crystal  space group  case  method  remark  result  experiment
rock-salt BaO  Fm-3m  -  HSE06  -  theoretical smallest valence-to-conduction band gap at the same k-point 3.299 eV  smallest direct gap 3.98 eV (NaCl type, single crystal, 2 K, direct gap at X point)
ordered Ag3Ta0.5Nb0.5S4  #115  -  HSE06  -  theoretical band-gap energy 2.65 eV  -
PbSn3Te4  Cmmm  -  HSE06  -  formation energy per atom -0.32 eV per atom  -
1T-platinum(IV) sulfide  -  +2.25% shear strain between [1-100] and [0001]  rVV10  without LO-TO splitting  maximum zone-center phonon frequency (no LO-TO splitting) 319 cm-1  PtS2 (P-3m1): highest zone-centre phonon 343 cm⁻¹ (film, Raman)
ordered ZrS0.5SeTe0.5  #156  -  r²SCAN+D3(BJ)  without LO-TO splitting  maximum zone-center phonon frequency (no LO-TO splitting) 304 cm-1  -
O6Pb2Sn  #12  -  N12  doubtful: the gap is so narrow that the bands may be inverted  electron band mass 0.20 m₀  -
cubic manganese hexafluorozirconate  -  -  TPSS  -  magnetic moment 0.62 μB/atom  -
Ba2BiO6Ta  #148  -2% biaxial strain in the (10-10) plane  PET-OMat-S (machine-learned potential)  -  ΔE vs. the undeformed cell 6.828 meV per atom; direction-averaged in-plane stress σip (positive for tension) -3.728 GPa  -
D019 Co3W  #194  -3% biaxial strain in the (0001) plane, other dimensions held  EAM (force field)  -  ΔE vs. the undeformed cell 36.52 meV per atom; direction-averaged in-plane stress σip (positive for tension) -17.54 GPa  -
Cs2HgSe4Sn  #82  -  DD-r²SCANH  -  theoretical smallest valence-to-conduction band gap at the same k-point 2.247 eV  -
CsLuTe2  #166  -  PBEsol  -  electron band mass 0.39 m₀  -
Al2As6Ga3In  #25  -  HSE12  -  theoretical smallest valence-to-conduction band gap at the same k-point 1.690 eV  -